Simulation summary

At the DFT-PBEsol level, CrPtTe2 in P-3m1 shows a volume of 21.1 Å^3/atom.

According to DFT (r2SCAN), CrGe2S3 in Immm has a volume of 18.4 Å^3/atom.

At the PET-MAD-S 1.6 (machine-learned potential) level, tetragonal MoB shows a volume of 10.3 Å^3/atom. In experiments on it, the volume is 10.23 Å³/atom (diffraction).

According to DFT (r2SCAN), monoclinic LaLuY₂O₆ in Cm has a volume of 14.1 Å^3/atom.